Computed values

Formula & Symmetry & Method & Theoretical E_g (direct) [eV] & lab value \\
\hline
NaLuO2 & I41/amd & HSE06 & 5.72 & - \\
Be3SiB2 & I-42d & HSE06 & 0.47 & - \\
CaGeO2(OH)2 & Cc & r2SCAN+rVV10 & 4.68 & - \\
CsCuHfS3 & Cmcm & HSE06 & 1.67 & band gap = 1.7 eV (powder, diffuse reflectance) \\